DFT results

Crystal; Symmetry; System; measured; Functional; Result
ordered Mg0.25Zn0.75S; R3m; -; -; HSE06; enthalpy of formation -1.09 eV per atom
CuAgIn5; I4mm; -; -; r2SCAN; enthalpy of formation 0.05 eV per atom
Sn2Rh; Fm-3m; -; Sn2Rh (I4/mcm): volume 19.37 Å³/atom (diffraction); HSE12s; volume 20.9 Å^3/atom
ordered Cs2AgP0.5As0.5; Amm2; (100) plane strained biaxially by +0.8%; -; LDA; calculated E_gap 0.89 eV